{"compound": "GaAlSb₂O₈", "space_group": "P2", "method": "DD-r2SCANH", "computed band gap [eV]": 4.91}
{"compound": "wurtzite MgSe", "space_group": "P63mc", "method": "mBJ", "computed band gap [eV]": 4.07, "measured": "MgSe (zinc blende, F-43m): band gap = 4.05 eV (300 K)"}
{"compound": "RhMoZrHf", "space_group": "P4mm", "system": "external pressure of 3 GPa", "method": "HSE06", "computed band gap [eV]": 0.00}
{"compound": "zinc-blende GaSb", "space_group": "F4̄3m", "system": "external pressure of 4.5 GPa", "method": "PBEsol", "computed band gap [eV]": 0.51, "measured": "GaSb (zinc blende, F-43m) at ambient pressure: band gap = 0.73 eV (300 K, direct)"}
{"compound": "Ga₃P₂As", "space_group": "Imm2", "system": "lattice fixed to that of Al₃P₂As", "method": "r2SCAN", "computed band gap [eV]": 1.71}
{"compound": "Ti₃Ta₂N₅", "space_group": "P6̄m2", "system": "lattice fixed to that of Ta₂W₃N₅", "method": "HSE06", "computed band gap [eV]": 0.00}
{"compound": "GaNiTa", "space_group": "F4̄3m", "system": "+2% (001) biaxial strain", "method": "r2SCAN", "computed band gap [eV]": 0.40}
{"compound": "chalcostibite CuSbS2", "space_group": "Pnma", "system": "+0.5% uniaxial strain along [001]", "method": "GW (G0W0@r2SCAN)", "computed band gap [eV]": 1.16, "measured": "CuSbS2 (Pnma): optical gap = 1.5 eV (surface oxidised to antimony oxide, optical measurements)"}
{"compound": "MgZnO2", "space_group": "Pmmn", "method": "LDA", "computed band gap [eV]": 2.41, "measured": "MgZnO2 (alloy, P63mc): band gap = 4.5 eV (film)"}
{"compound": "V₂YLaO₈", "space_group": "I4̄m2", "method": "mBJ", "computed band gap [eV]": 3.91}
{"compound": "MgBa", "space_group": "Fd3̄m", "method": "WC", "computed band gap [eV]": 0.00}
{"compound": "AlSc₃Mg₂O₈", "space_group": "R3̄m", "method": "LAK", "computed band gap [eV]": 4.98}
{"compound": "Ca₄Ba₂Se₅S", "space_group": "C2", "method": "HSE06", "computed band gap [eV]": 2.91}
{"compound": "Ga₅ScN₆", "space_group": "P3m1", "system": "lattice fixed to that of ScAl₅N₆", "method": "r2SCANh", "computed band gap [eV]": 3.69}
{"compound": "AgAuNi₂", "space_group": "Fm3̄m", "method": "r2SCAN", "computed band gap [eV]": 0.00}
{"compound": "FeSc₅Se₆", "space_group": "P3̄1m", "system": "lattice fixed to that of Sc₅FeTe₆", "method": "rev-vdW-DF2", "computed band gap [eV]": 0.00}